{"formula": "AlVO₄ (aluminium vanadate)", "sg": "F4̄3m", "xc": "LDA+U", "remark": "without LO-TO splitting", "highest optical phonon frequency at Γ [cm-1]": 1048}
{"formula": "HfZr2Se3Te3", "sg": "P3m1", "xc": "rVV10", "remark": "without LO-TO splitting", "highest optical phonon frequency at Γ [cm-1]": 229}
{"formula": "MgLuPdAg", "sg": "F4̄3m", "xc": "DFT-PBEsol", "remark": "without LO-TO splitting", "highest optical phonon frequency at Γ [cm-1]": 225}
{"formula": "BeZn₄S₄Te", "sg": "R3m", "case": "uniaxial strain ε = -3.6% along [112̄0]", "xc": "DFT-PBEsol", "remark": "without LO-TO splitting", "highest optical phonon frequency at Γ [cm-1]": 589}
{"formula": "Ga₃AlNAs₃", "sg": "P3m1", "xc": "DFT (r2SCAN)", "remark": "without LO-TO splitting", "highest optical phonon frequency at Γ [cm-1]": 586}
{"formula": "ordered Si₀.₅Ge₀.₅", "sg": "P6̄m2", "xc": "PET-OMat-S (machine-learned potential)", "remark": "without LO-TO splitting", "highest optical phonon frequency at Γ [cm-1]": 448, "observed": "Si0.5Ge0.5 (diamond-type random alloy, Fd-3m): highest zone-centre phonon 490 cm⁻¹ (film, 300 K, Raman scattering)"}
{"formula": "Sc2AlF9", "sg": "P-3m1", "case": "-2.4% biaxial strain in the (0001) plane", "xc": "DFT-PBEsol", "remark": "without LO-TO splitting", "highest optical phonon frequency at Γ [cm-1]": 711}
{"formula": "ZnSc₂GeN₄", "sg": "I4̄", "case": "at the lattice parameters of ZnSc₂SnN₄", "xc": "DFT (r2SCAN)", "remark": "without LO-TO splitting", "highest optical phonon frequency at Γ [cm-1]": 630}
{"formula": "Zr₂HgI₂Br₂", "sg": "C2/m", "xc": "PET-OMAD-S (machine-learned potential)", "remark": "without LO-TO splitting", "highest optical phonon frequency at Γ [cm-1]": 229}
{"formula": "Li₂NaInCl₆", "sg": "R3", "xc": "DFT (r2SCAN)", "remark": "without LO-TO splitting", "highest optical phonon frequency at Γ [cm-1]": 285}
{"formula": "NaBVO₄", "sg": "I4̄", "xc": "DFT (r2SCAN)", "remark": "without LO-TO splitting", "highest optical phonon frequency at Γ [cm-1]": 960}
{"formula": "TiSnS3Se", "sg": "C2/m", "xc": "DFT-PBEsol", "remark": "without LO-TO splitting", "highest optical phonon frequency at Γ [cm-1]": 343}
{"formula": "Si₇C", "sg": "Pm", "case": "at the lattice parameters of Ge₇C", "xc": "DFT-PBEsol", "remark": "without LO-TO splitting", "highest optical phonon frequency at Γ [cm-1]": 608}
{"formula": "Mo₃GaC₂", "sg": "P6₃/mmc", "xc": "DFT-PBEsol", "remark": "without LO-TO splitting", "highest optical phonon frequency at Γ [cm-1]": 663}
{"formula": "Li2PbGeCl6", "sg": "R3", "xc": "DFT (r2SCAN)", "remark": "without LO-TO splitting", "highest optical phonon frequency at Γ [cm-1]": 302}
{"formula": "LaInO₃ (lanthanum indate)", "sg": "P6₃/mmc", "case": "under 8 GPa", "xc": "DFT-PBEsol", "remark": "without LO-TO splitting", "highest optical phonon frequency at Γ [cm-1]": 664}
{"formula": "Zr₂TeSe₆", "sg": "C2/m", "xc": "r2SCAN+rVV10", "remark": "without LO-TO splitting", "highest optical phonon frequency at Γ [cm-1]": 246}
{"formula": "Rh₂In₂Sn", "sg": "P3̄m1", "case": "+1.5% isotropic strain within the (0001) plane", "xc": "DFT (r2SCAN)", "remark": "without LO-TO splitting", "highest optical phonon frequency at Γ [cm-1]": 199}
{"formula": "Y₂LuAlO₆", "sg": "R3̄", "case": "under biaxial strain of +2% in the (101̄0) plane, other dimensions fixed", "xc": "DFT (r2SCAN)", "remark": "without LO-TO splitting", "highest optical phonon frequency at Γ [cm-1]": 658}
{"formula": "LuBiO3", "sg": "R-3", "case": "at 8 GPa", "xc": "DFT (r2SCAN)", "remark": "without LO-TO splitting", "highest optical phonon frequency at Γ [cm-1]": 598}
{"formula": "Ti2WAl3", "sg": "R-3m", "xc": "DFT-PBEsol", "remark": "without LO-TO splitting", "highest optical phonon frequency at Γ [cm-1]": 557}
{"formula": "TaPd₂Ni", "sg": "P4/mmm", "case": "-3.6% isotropic strain within the (001) plane", "xc": "DFT (r2SCAN)", "remark": "without LO-TO splitting", "highest optical phonon frequency at Γ [cm-1]": 262}
{"formula": "AgGa₃As₂Te₂", "sg": "P4̄m2", "xc": "optB88-vdW", "remark": "without LO-TO splitting", "highest optical phonon frequency at Γ [cm-1]": 316}
{"formula": "Ga₃AlAs₂Sb₂", "sg": "Pmm2", "case": "under biaxial strain of +1.6% in the (100) plane, other dimensions fixed", "xc": "DFT (r2SCAN)", "remark": "without LO-TO splitting", "highest optical phonon frequency at Γ [cm-1]": 345}
{"formula": "Na₂CuAg₃Cl₆", "sg": "C2", "xc": "DFT-PBEsol", "remark": "without LO-TO splitting", "highest optical phonon frequency at Γ [cm-1]": 243}
{"formula": "Cd₂Ga₂O₅", "sg": "R3m", "case": "at the lattice parameters of Cd₂In₂O₅", "xc": "DFT (r2SCAN)", "remark": "without LO-TO splitting", "highest optical phonon frequency at Γ [cm-1]": 511}
{"formula": "BaMgSiSn₂", "sg": "I4̄m2", "case": "at the lattice parameters of BaMgGaSn₂", "xc": "SevenNet-0 (machine-learned potential)", "remark": "without LO-TO splitting", "highest optical phonon frequency at Γ [cm-1]": 206}
{"formula": "Zr₂IrPtCu₂Al₂", "sg": "P4̄m2", "xc": "DFT-PBEsol", "remark": "without LO-TO splitting", "highest optical phonon frequency at Γ [cm-1]": 296}
{"formula": "Cr2S3Se", "sg": "P3m1", "case": "at 2 GPa", "xc": "LDA+U", "remark": "without LO-TO splitting", "highest optical phonon frequency at Γ [cm-1]": 521}
{"formula": "chalcopyrite AgAlS2", "sg": "I-42d", "case": "at 1 GPa", "xc": "DFT-PBEsol", "remark": "without LO-TO splitting", "highest optical phonon frequency at Γ [cm-1]": 443}
{"formula": "Li2Hg2PSb", "sg": "R3m", "case": "-1% uniaxial strain along [1-100]", "xc": "DFT-PBEsol", "remark": "without LO-TO splitting", "highest optical phonon frequency at Γ [cm-1]": 302}
{"formula": "TaMo₈", "sg": "I4/mmm", "xc": "MACE-MPA-0 (machine-learned potential)", "remark": "without LO-TO splitting", "highest optical phonon frequency at Γ [cm-1]": 258}